{"compound": "VNb₃Te₈", "space_group": "R3̄m, No. 166", "system": "ultrathin sheet, 2 layers", "method": "HSE06+D3(BJ)", "remark": "not the ground state", "density of states N(E) averaged over approximately E_F ± 0.2 eV [states/eV per atom]": 0.219, "spin polarization near the Fermi level [%]": -4.52, "maximum atom-resolved spin moment [Bohr magnetons]": 2.405}
{"compound": "fluorite calcium difluoride", "method": "GGA-PBEsol", "cell volume per atom [Å3/atom]": 13, "measured": "volume 13.59 Å³/atom (diffraction)"}
{"compound": "CuNb₂C MAX phase", "system": "(112̄0) surface, 4.7 Å film", "method": "r²SCAN", "work function Φ [eV]": 3.6}
{"compound": "AlHgSCl", "space_group": "P3m1, No. 156", "system": "(112̄0) surface, 9.1 Å film", "method": "HSE", "theoretical band-gap energy [eV]": 2.4}